cubic K2SiH6 (Fm-3m): theory against experiment

Lattice constant a: calculated: r²SCAN 7.747 Å | experiment: 7.843 Å (powder X-ray diffraction)
Highest zone-center phonon (calculated without LO-TO splitting): calculated: PET-OMAD-S (machine-learned potential) 1738 cm⁻¹; r²SCAN 1816 cm⁻¹; DFT-LDA 1745 cm⁻¹; GGA-PBEsol 1749 cm⁻¹ | experiment: 1739 cm⁻¹ (powder, Raman)